Calculated properties

At the PBEsol level, the Au$_{\mathrm{Zn}}$ defect in orthorhombic Mg$_{3}$ZnO$_{4}$ (Cmmm) (1 out of 4) shows a theoretical largest gap near E$_{F}$ of 0.761 eV and a theoretical HOMO-LUMO gap of 0.086 eV.
According to r2SCAN, the Sb$_{\mathrm{Cd}}$ defect in defect chalcopyrite CdAl$_{2}$Te$_{4}$ (1 out of 5) has a theoretical largest gap near E$_{F}$ of 0.853 eV and a theoretical HOMO-LUMO gap of 0.515 eV.
At the HSE06@PBE level, the neutral V$_{\mathrm{Te}}$ defect in trigonal CdMg$_{3}$S$_{3}$Te (P3m1) (32-atom simulation cell) shows a theoretical largest gap near E$_{F}$ of 1.288 eV and a theoretical HOMO-LUMO gap of 1.288 eV.
According to LDA, the Sn$_{\mathrm{P}}$ defect in tetragonal InPS$_{4}$ (I$\bar{4}$) (1 out of 5) has a theoretical largest gap near E$_{F}$ of 2.103 eV and a theoretical HOMO-LUMO gap of 0.000 eV. When undoped InPS4 (I-4) is measured, the band gap is 3.44 eV.
According to r2SCAN, P substituting for Se (next to 1 Cd and 3 Zn) in CdZnSSe (P3m1) (1 in 8) has a theoretical largest gap near E$_{F}$ of 1.555 eV and a theoretical HOMO-LUMO gap of 0.000 eV. Measurements on Cd0.5Zn0.5S0.5Se0.5 (wurtzite, P63mc) find a band gap of 2.45 eV (film, 300 K, optical transmission).
According to HSE06, the Mn$_{\mathrm{Li}}$ defect in tetragonal LiH (I4/mmm) (-1% (001) epitaxial strain, dopant fraction 1/27) (remark: doubtful) has a theoretical largest gap near E$_{F}$ of 2.261 eV.
At the PBE level, trigonal Mg$_{2}$SiO$_{4}$ (P$\bar{3}$m1) shows a theoretical largest gap near E$_{F}$ of 4.702 eV and a theoretical HOMO-LUMO gap of 4.702 eV. In experiments on Mg2SiO4 (forsterite, Pnma), the band gap is 8.7 eV (300 K, normal-incidence specular reflectance).
According to RPBE, the neutral V$_{\mathrm{Mg}}$ defect in tetragonal MgZn$_{2}$O$_{3}$ (I$\bar{4}$m2) (30-atom simulation cell, -2.4% equibiaxial strain parallel to (001)) has a theoretical largest gap near E$_{F}$ of 1.680 eV and a theoretical HOMO-LUMO gap of 0.000 eV. Experiment gives MgZn2O3 (alloy, P63mc) a band gap of 3.99 eV (film, optical transmission).
At the PBEsol level, the neutral V$_{\mathrm{Si}}$ defect (site 1 of 5) in monoclinic SnSi$_{5}$C$_{6}$ (Cm) (36-atom simulation cell) shows a theoretical largest gap near E$_{F}$ of 0.616 eV and a theoretical HOMO-LUMO gap of 0.000 eV.
According to HSE06, the Se$_{\mathrm{Cl}}$ defect in fluorite-type SrCl$_{2}$ (with 25% selenium) (remark: doubtful: the k-mesh, or the interpolation on it, may be too coarse) has a theoretical largest gap near E$_{F}$ of 4.243 eV, a cell spin magnetic moment of 0.333 Bohr magnetons and a largest on-site spin moment of 0.175 Bohr magnetons. In the lab, undoped SrCl2 (Fm-3m) shows a band gap of 7.5 eV (Cl K and L2).
According to HSE06@PBE, orthorhombic Cd$_{4}$S$_{3}$Se (Pmm2) has a theoretical largest gap near E$_{F}$ of 1.697 eV and a theoretical HOMO-LUMO gap of 1.697 eV.
At the PBE0@PBE level, the neutral Te$_{\mathrm{Se}}$ defect in rhombohedral PbCdSeTe (R3m) (28-atom simulation cell, -0.5% equibiaxial strain parallel to (0001)) shows a theoretical largest gap near E$_{F}$ of 0.898 eV and a theoretical HOMO-LUMO gap of 0.898 eV.
According to PBEsol, trigonal In$_{2}$MoO$_{6}$ (P$\bar{3}$1m) has a theoretical largest gap near E$_{F}$ of 2.020 eV and a theoretical HOMO-LUMO gap of 2.020 eV.
According to HSEsol, the neutral V$_{\mathrm{P}}$ defect in trigonal Al$_{3}$PAs$_{2}$ (P3m1) (biaxially strained by +1.2% in the (0001) plane ({111} in cubic notation), cell of 24 atoms) (remark: doubtful) has a theoretical largest gap near E$_{F}$ of 0.586 eV, a cell spin magnetic moment of 0.500 Bohr magnetons and a largest on-site spin moment of 0.035 Bohr magnetons.
According to HSE06@PBE, the neutral Si$_{\mathrm{Mg}}$ defect (site 1 of 2) in trigonal Mg$_{4}$GeSiO$_{8}$ (P3m1) (28-atom simulation cell) has a theoretical largest gap near E$_{F}$ of 2.527 eV and a theoretical HOMO-LUMO gap of 2.042 eV.
At the PBE level, a neutral Hf vacancy in HfTiO4 (P21) (24-atom cell) shows a theoretical largest gap near E$_{F}$ of 2.094 eV and a theoretical HOMO-LUMO gap of 0.000 eV. In the lab, HfTiO4 (orthorhombic, Pbcn) shows an optical gap of 3.42 eV (film, annealed, indirect allowed transition, XPS Hf:Ti 0.38:0.62, optical absorption).
According to LDA, rhombohedral GeSb$_{2}$Se$_{4}$ (R3m) has a theoretical largest gap near E$_{F}$ of 0.207 eV and a theoretical HOMO-LUMO gap of 0.207 eV.
According to HSE06+D3(BJ), the neutral V$_{\mathrm{Te}}$ defect in rhombohedral Zn$_{3}$TeO$_{6}$ (R3) (40-atom simulation cell) (remark: doubtful) has a theoretical largest gap near E$_{F}$ of 1.252 eV.
According to PBE, the neutral Zn$_{\mathrm{Mg}}$ defect (site 2 of 3) in orthorhombic Mg$_{3}$Zn$_{5}$O$_{8}$ (Imm2) (32-atom simulation cell) has a theoretical largest gap near E$_{F}$ of 1.457 eV and a theoretical HOMO-LUMO gap of 1.457 eV.
At the GLLB-SC level, trigonal Ge$_{5}$Si (P3m1) shows a theoretical largest gap near E$_{F}$ of 0.580 eV and a theoretical HOMO-LUMO gap of 0.580 eV.
According to WC, a sheet of InGaS2 has a theoretical largest gap near E$_{F}$ of 1.760 eV and a theoretical HOMO-LUMO gap of 1.760 eV.
At the r2SCAN+rVV10 level, the Pb$_{\mathrm{Ga}}$ defect in a sheet of AlGaTe$_{2}$ (with 12.5% lead) shows a theoretical largest gap near E$_{F}$ of 0.800 eV and a theoretical HOMO-LUMO gap of 0.000 eV.
At the GFN1-xTB (tight binding) level, the Ga$_{\mathrm{Si}}$ defect (site 1 of 2) in 4H-SiC (P6$_{3}$mc) (1 out of 16) shows a theoretical largest gap near E$_{F}$ of 2.325 eV and a theoretical HOMO-LUMO gap of 0.000 eV. As measured, undoped SiC (4H polytype, P63mc) has a band gap of 3.26 eV.
At the r2SCAN+D3(BJ)-ATM level, hexagonal Ga$_{2}$TeSe (P6$_{3}$mc) shows a theoretical largest gap near E$_{F}$ of 0.923 eV and a theoretical HOMO-LUMO gap of 0.923 eV. As measured, GaTe0.5Se0.5 (alloy, monoclinic, C2/m) has a band gap of 1.8 eV (nanostructure, photoluminescence).